Simulation summary

Compound, Space group, Method, Remark, Result, lab value
SmFe2SiC, Cmcm, PBE, 4f moments left out, largest atomic moment 0.69 μB; magnetisation 0.00 T; size of the spin polarisation at Fermi level 0.0 %; lead of parallel spins over the best other order -6 meV per magnetic atom, -
triclinic MnCoF8, "P-1, no. 2", r2SCAN+U, -, largest atomic moment 2.40 μB; magnetisation 0.59 T; lead of parallel spins over the best other order 1 meV per magnetic atom, -
monoclinic Co3Rb3F14, "C2/m, no. 12", r2SCAN+U, the magnetic order is undecided, largest atomic moment 3.05 μB; magnetisation 0.07 T; lead of parallel spins over the best other order -23 meV per magnetic atom, -
tetragonal Co2RbF7, "I4_1/amd, no. 141", r2SCAN+U, -, largest atomic moment 3.03 μB; magnetisation 0.00 T; lead of parallel spins over the best other order -31.4 meV per magnetic atom, -
cubic FeF2, "Fm-3m, no. 225", r2SCAN+U, -, largest atomic moment 3.59 μB; magnetisation 0.00 T; lead of parallel spins over the best other order -10 meV per magnetic atom, "FeF2 (amorphous): saturation moment per atom 1.3 μB (film, approximate; saturated at high field, below 21 K, magnetization); FeF2 (rutile, P42/mnm): ordered moment 3.93 μB (single crystal, for Fe, high-energy nonresonant magnetic x-ray diffraction)"
tetragonal RuMn2O6, "P4_2/mnm, no. 136", r2SCAN, -, largest atomic moment 2.50 μB; magnetisation 0.54 T, -
orthorhombic Mn2PbO4, "Ama2, no. 40", r2SCAN+U+rVV10, -, largest atomic moment 3.26 μB; magnetisation 0.00 T; lead of parallel spins over the best other order -17.7 meV per magnetic atom, -
monoclinic WVCa2O6, "P2_1/c, no. 14", r2SCAN+rVV10, -, largest atomic moment 1.77 μB; magnetisation 0.00 T; lead of parallel spins over the best other order -94 meV per magnetic atom, -
trigonal Mn2AsBr, "P-3m1, no. 164", r2SCAN+U+rVV10, -, largest atomic moment 4.54 μB; magnetisation 0.00 T; lead of parallel spins over the best other order -190.6 meV per magnetic atom, -
Co2CrBr6, Pnnm, r2SCAN+U, -, largest atomic moment 3.56 μB; magnetisation 0.00 T; lead of parallel spins over the best other order -33 meV per magnetic atom, -
cubic Co3Ba4O7, "I-43m, no. 217", r2SCAN+U, -, largest atomic moment 2.40 μB; magnetisation 0.00 T; lead of parallel spins over the best other order -146 meV per magnetic atom, -
triclinic Mn2NiCl6, "P-1, no. 2", PBE, -, largest atomic moment 4.26 μB; magnetisation 0.49 T; lead of parallel spins over the best other order -118 meV per magnetic atom, -
tetragonal WScBa2O6, "I4/mmm, no. 139", r2SCAN+U, -, largest atomic moment 0.41 μB; magnetisation 0.00 T; lead of parallel spins over the best other order -35.1 meV per magnetic atom, -
KTl2CrF6, Fm-3m, r2SCAN+U, -, largest atomic moment 2.40 μB; magnetisation 0.21 T; lead of parallel spins over the best other order 0.0 meV per magnetic atom, -
monoclinic Mn3SiO8, "P2, no. 3", r2SCAN+U, -, largest atomic moment 2.55 μB; magnetisation 0.00 T; lead of parallel spins over the best other order -18 meV per magnetic atom, -
hexagonal InGd2, "P6_3/mmc, no. 194", PBE, -, largest atomic moment 7.33 μB; magnetisation 2.00 T; size of the spin polarisation at Fermi level 57 %; lead of parallel spins over the best other order 7 meV per magnetic atom, -
tetragonal VOF2, "I4_1, no. 80", r2SCAN+U, -, largest atomic moment 0.78 μB; magnetisation 0.16 T; lead of parallel spins over the best other order 4 meV per magnetic atom, -
tetragonal Al8Fe4Ca, "I4/mmm, no. 139", r2SCAN, -, largest atomic moment 2.12 μB; magnetisation 0.48 T; size of the spin polarisation at Fermi level 34 %; lead of parallel spins over the best other order 26 meV per magnetic atom, "ordered moment 0.714 μB (for Fe, 4 K, neutron powder diffraction)"
LiMnPO4·6H2O, R3, r2SCAN+U+rVV10, -, largest atomic moment 4.26 μB; magnetisation 0.00 T; lead of parallel spins over the best other order -1 meV per magnetic atom, -
cubic CrCu3NaS4, "P-43m, no. 215", r2SCAN, -, largest atomic moment 1.85 μB; magnetisation 0.00 T; lead of parallel spins over the best other order -1 meV per magnetic atom, -
monoclinic Li2Mn3O7B2, "Cc, no. 9", r2SCAN, -, largest atomic moment 4.03 μB; magnetisation 0.40 T; lead of parallel spins over the best other order -100 meV per magnetic atom, -
tetragonal Mn2RbSbS, "I4mm, no. 107", r2SCAN, -, largest atomic moment 3.97 μB; magnetisation 0.00 T; lead of parallel spins over the best other order -395 meV per magnetic atom, -
hexagonal Ni3Nb2Si, "P6_3/mmc, no. 194", r2SCAN, -, largest atomic moment 0.56 μB; magnetisation 0.46 T; size of the spin polarisation at Fermi level 16 %, -
CrWCl6, P-31m, r2SCAN+U+rVV10, -, largest atomic moment 2.66 μB; magnetisation 0.00 T, -